Calculations on hexagonal Y5Sn3 (space group P63/mcm) with BEEF-vdW yield a volume of 29 Å³ per atom. In experiments on it, the volume is 28.03 Å³/atom (diffraction).
With r²SCAN+D4, we obtain for wurtz-stannite Cu2CdSiS4 a volume of 19 Å³ per atom. In experiments on it, the volume is 19.24 Å³/atom (diffraction).
With DFT (PBE), we obtain for hcp thulium a volume of 30 Å³ per atom. In the lab, it shows a volume of 30.10 Å³/atom (diffraction).
With LAK, we obtain for orthorhombic CsYHgSe3 (space group Cmcm) a volume of 33 Å³ per atom. As measured, it has a volume of 30.65 Å³/atom (153 K, diffraction).